CoN5Ti2W (space group P1, no. 1) / r²SCAN / formation enthalpy -0.93 eV atom⁻¹
Bi3CsIn4 (space group P-3m1, no. 164) / r2SCAN+rVV10 / formation enthalpy -0.13 eV atom⁻¹
Sb3ScTe6 (space group R-3m, no. 166) / r2SCAN+rVV10 / formation enthalpy -0.45 eV atom⁻¹
In2O (space group Cmcm) / r²SCAN / formation enthalpy -1.01 eV atom⁻¹
MoO7Sn2 (space group P21, no. 4) / r2SCAN+rVV10 / formation enthalpy -1.99 eV atom⁻¹
Al2MoO6 (space group P21/c, no. 14) / r²SCAN / formation enthalpy -2.71 eV atom⁻¹
perovskite praseodymium cobaltite (space group Pnma, no. 62) / r²SCAN / formation enthalpy -2.49 eV atom⁻¹
GaSrTe4Y (space group Pnma, no. 62) / r²SCAN / formation enthalpy -1.31 eV atom⁻¹
Pd13Se2 (space group P-1, no. 2) / r²SCAN / formation enthalpy -0.08 eV atom⁻¹
Br3HMn4Te2 (space group P3m1, no. 156) / r2SCAN+rVV10 / formation enthalpy -0.64 eV atom⁻¹
Al2InMn (space group P4/nmm, no. 129) / r²SCAN / formation enthalpy -0.17 eV atom⁻¹
Bi2CoCuO6 (space group P21/c, no. 14) / r2SCAN+U+rVV10 / formation enthalpy -1.16 eV atom⁻¹
C2O6Ta (space group P-4, no. 81) / r2SCAN+rVV10 / formation enthalpy -1.97 eV atom⁻¹
CoGaS5Ta (space group P21/m, no. 11) / r2SCAN+rVV10 / formation enthalpy -0.85 eV atom⁻¹
Cd3InCr8AsSe3S12 (space group Pm) / r²SCAN / formation enthalpy -0.92 eV atom⁻¹
Cr2VW (space group F-43m, no. 216) / r²SCAN / formation enthalpy 0.10 eV atom⁻¹
Ca3NbO5 (space group P63/mmc) / r²SCAN / formation enthalpy -2.88 eV atom⁻¹
RuSi3W2 (space group P3, no. 143) / r²SCAN / formation enthalpy -0.31 eV atom⁻¹
B4Sb3Zn (space group P1, no. 1) / r2SCAN+rVV10 / formation enthalpy 0.05 eV atom⁻¹
LiFePO4 (space group Pnma) / HSE / formation enthalpy -2.27 eV atom⁻¹; vs measured: formation enthalpy = -1616 kJ/mol (high-temperature drop calorimetry)
Ba5F4P2 (space group P3m1, no. 156) / r²SCAN / formation enthalpy -2.74 eV atom⁻¹
Y2TaTe5 (space group P-1) / r2SCAN+rVV10 / formation enthalpy -1.15 eV atom⁻¹
B5C2 (space group P21/c, no. 14) / r²SCAN / formation enthalpy -0.06 eV atom⁻¹
GaN2Ti (space group P3m1, no. 156) / r²SCAN / formation enthalpy -1.25 eV atom⁻¹
ORhSe (space group P-1, no. 2) / r2SCAN+rVV10 / formation enthalpy -0.66 eV atom⁻¹
Ba3Ni2O5 (space group P4/nmm) / r2SCAN+U / formation enthalpy -2.18 eV atom⁻¹
NTa4 (space group Fddd, no. 70), spin-paired calculation / r²SCAN / formation enthalpy -0.62 eV atom⁻¹
FeGePdS4Sn (space group Pc, no. 7) / r2SCAN+rVV10 / formation enthalpy -0.41 eV atom⁻¹
Bi2Se5Te (space group P-1, no. 2) / r2SCAN+rVV10 / formation enthalpy -0.27 eV atom⁻¹
AlLa2O6Sc (space group P21/c, no. 14) / r²SCAN / formation enthalpy -3.72 eV atom⁻¹
PtHf2S5 (space group C2/m) / r2SCAN+rVV10 / formation enthalpy -1.45 eV atom⁻¹
CuTe2Cl (space group Cmce) / optB86b-vdW / formation enthalpy -0.30 eV atom⁻¹